compound  space group  system  theory  remark  result  experiment
scheelite-type sodium periodate  -  -  GGA-PBE  -  volume per atom 15 Å³ per atom  volume 14.18 Å³/atom (diffraction)
Ti5Si3  P63/mcm  -  r²SCAN  -  bulk modulus B$_0$ 148 GPa  bulk modulus 140 GPa (single crystal, Hill average of elastic constants measured by resonance)
pyrophanite (manganese titanate)  -  -  r2SCAN+D3  D3 may have made this false; in its own antiferromagnetic order  net magnetization 0.0 μ_B/atom  -
celestine (strontium sulfate)  Pnma, No. 62  -  HSEsol  -  computed bandgap 8.2 eV  -
Heusler Ni2HfAl  Fm-3m  -  PBE0  -  a 6.053 angstrom  a = 6.08 Å
CsCuZrS$_3$  Cmcm, No. 63  -  r2SCAN+D4  -  heat of formation -1.5 eV atom⁻¹  -
scheelite calcium tungstate  -  -  RPBE  the highest of several in any direction  LO phonon frequency at Γ 858 cm-1  -
wurtz-stannite AgCd$_2$GaS$_4$  -  based on the r2SCAN crystal structure  r2SCAN with independent particles and HSE06's gap, where absorption reaches 1 per μm  -  computed E$_g$^opt 2.31 eV  band gap 2.28 eV (single crystal, 297 K, optical absorption edge)
rocksalt scandium nitride  Fm-3m, No. 225  -  B3LYP  -  a 4.522 angstrom  a = 4.5 Å (rock salt)
α-silver gallium oxide  R-3m, No. 166  -  vdW-DF2  -  heat of formation -1.4 eV atom⁻¹  -
SrBi$_2$Nb$_2$O$_9$ (strontium bismuth niobate)  Cmc2$_1$, No. 36  -  revTPSS  -  computed bandgap 2.4 eV  band gap 3.43 eV (orthorhombic)
wolframite-type manganese molybdate  -  -  HSE06+D3  D3 may have made this false  computed minimum direct band gap 2.77 eV  -